First-principles data

At the r2SCAN meta-GGA level, L12 PtNi$_{3}$ in Pm$\bar{3}$m, cubic (-1% biaxial strain in the (110) plane) shows a total magnetic moment per atom of 0.71 μB/atom. Experimentally, unstrained PtNi3 (Cu3Au type (L1_2), ordered, Pm-3m) has a saturation moment per atom of 0.38 μB (annealed, ordered; extrapolated to 0 K).

According to mBEEF, Gd$_{2}$Ni$_{2}$GeSi in P$\bar{6}$m2, hexagonal has a total magnetic moment per atom of 2.53 μB/atom.

According to HSE06 hybrid DFT, FePdRhGe in F$\bar{4}$3m, cubic (remark: doubtful: the run may have ended in a false, metastable or unconverged electronic or spin state) has a total magnetic moment per atom of 0.96 μB/atom.

According to DFT (PBEsol), MnGa2Se4 in I-4 (-3.6% biaxial strain in the (001) plane, other dimensions held) has a total magnetic moment per atom of 0.71 μB/atom.

According to HSE06 hybrid DFT, NaCrTiS4 in Cm (at 5 GPa) has a total magnetic moment per atom of 0.43 μB/atom.

According to DFT (PBEsol), K$_{2}$FeGeTe$_{4}$ in I$\bar{4}$2m, tetragonal (-0.5% uniaxial strain along [001]) has a total magnetic moment per atom of 0.50 μB/atom.

At the WC level, D03 Fe$_{3}$Ge (+2% biaxial strain in the (110) plane) shows a total magnetic moment per atom of 1.43 μB/atom. Experimentally, unstrained Fe3Ge (Fm-3m) has a saturation moment per atom of 1.323 μB (saturation magnetisation).

According to BEEF-vdW, VMoSe$_{4}$ in P$\bar{6}$m2, hexagonal has a total magnetic moment per atom of 0.16 μB/atom.

At the DFT (PBEsol) level, MnNi2AuN in No. 123 shows a total magnetic moment per atom of 0.74 μB/atom.

At the DFT-LDA level, MnGa in Cmcm, orthorhombic (+2.4% shear strain between [100] and [010]) shows a total magnetic moment per atom of 1.30 μB/atom.

At the MS2 level, NbNi$_{3}$ in Pm$\bar{3}$m, cubic shows a total magnetic moment per atom of 0.23 μB/atom.

According to r2SCAN meta-GGA, Ti$_{3}$Cu$_{2}$Zn in P4/mmm, tetragonal has a total magnetic moment per atom of 0.41 μB/atom.

According to DFT (PBEsol), CuCdHgAs$_{2}$O$_{8}$ in P1, triclinic has a total magnetic moment per atom of 0.08 μB/atom.

At the mBEEF level, PdFeOTe in P4/nmm, tetragonal (at 1.5 GPa) (remark: doubtful: it relaxed to a cell whose proportions differ from the given one's by over 8%) shows a total magnetic moment per atom of 1.07 μB/atom.

According to HSE06 hybrid DFT, tetragonal MnN (+3% uniaxial strain along [110]) has a total magnetic moment per atom of 0.00 μB/atom.

According to r2SCAN meta-GGA, Cu3Au-type CrPt$_{3}$ (+2.25% biaxial strain in the (110) plane, other dimensions held) has a total magnetic moment per atom of 0.77 μB/atom. As measured, unstrained CrPt3 (Cu3Au type, Pm-3m) has a saturation moment per atom of 0.545 μB (0 K, ordered state).

According to PBEsol+U, Rb2CrF5 in P4/mmm (+4.5% biaxial strain in the (001) plane, other dimensions held) has a total magnetic moment per atom of 0.00 μB/atom.

According to r2SCAN meta-GGA, VPdGa in P$\bar{6}$2m, hexagonal has a total magnetic moment per atom of 0.66 μB/atom.

At the r2SCAN meta-GGA level, PtPdCo$_{2}$ in Cmmm, orthorhombic shows a total magnetic moment per atom of 1.21 μB/atom.

According to LDA (VWN), MnSb2 in I4/mcm has a total magnetic moment per atom of 1.01 μB/atom.

At the TPSS level, Ti4WCu3 in P4/mmm (on the lattice of Ti4WZn3) shows a total magnetic moment per atom of 0.26 μB/atom.

At the DFT-LDA level, MnRh2Al3 in P4/mmm (+1% biaxial strain in the (110) plane) shows a total magnetic moment per atom of 0.36 μB/atom.

At the DFT-LDA level, Mg2CoAg in P4/mmm (on the lattice of Mg2PtAg) shows a total magnetic moment per atom of 0.04 μB/atom.

At the DFT (PBEsol) level, Cu2Sb-type MnAlGe in P4/nmm, tetragonal (at 10 GPa) shows a total magnetic moment per atom of 0.58 μB/atom. Experimentally, MnAlGe (Cu2Sb type, P4/nmm) at ambient pressure has a saturation moment per atom of 0.567 μB (spontaneous moment).